formula, symmetry, system, theory, remark, result, measured
B4CaNb, No. 191, -, HSE03, -, calculated bandgap 0.00 eV, -
K2UF6, P-62m, -, PBEsol, -, Voigt–Reuss–Hill shear modulus 21.04 GPa; modulus of elasticity (Hill average) 55.19 GPa; stiffness matrix element C11 73.97 GPa; stiffness matrix element C12 37.34 GPa; stiffness matrix element C13 23.82 GPa; stiffness matrix element C33 126.5 GPa, -
SrMgYTaO6, F-43m, -, sX-LDA, -, calculated bandgap 4.46 eV, -
BaO3Sb, No. 12, +1.5% [001] uniaxial strain, PET-OMat-S (machine-learned potential), -, volume per atom 15.8 Å3/atom, -
Ga2SiO5, Pnma, at 6 GPa, GFN1-xTB (tight binding), -, volume per atom 11.5 Å3/atom, -
AsBi2In5SnTe, No. 1, -, TM, doubtful: it includes the strain energy of another functional's geometry, formation energy per atom 0.01 eV atom⁻¹, -
Co2Ni3Pd3, No. 10, -, BEEF-vdW, -, DOS within ~0.2 eV of EF 1.124 states/eV per atom; spin polarisation in the vicinity of the Fermi level -73.36 %; maximum site-projected spin moment 1.849 Bohr magnetons, -
CsFe2As2, I4/mmm, -, r2SCAN, doubtful, stiffness matrix element C44 26.88 GPa; isotropic Poisson ratio (VRH) 0.295; polycrystalline longitudinal elastic wave velocity vl 3.681 km s⁻¹; S-wave velocity of the polycrystalline material 1.986 km s⁻¹; elastic Debye temperature θD 236.9 K, "Debye temperature 275 K (ThCr2Si2-type tetragonal, single crystal, calorimetric, specific heat)"
S2Se3Te3W4, No. 6, -, LDA, -, effective mass of electrons 0.45 m0, -
CaF4Sr, No. 63, -, r2SCAN, -, formation energy per atom -4.08 eV atom⁻¹, -
phosphoric acid (H3PO4), No. 8, under an applied pressure of 2 GPa, mTASK, -, effective mass of electrons 0.55 m0, -
Zn4O3S, I-42m, -, SG4, -, bulk modulus K 121 GPa, -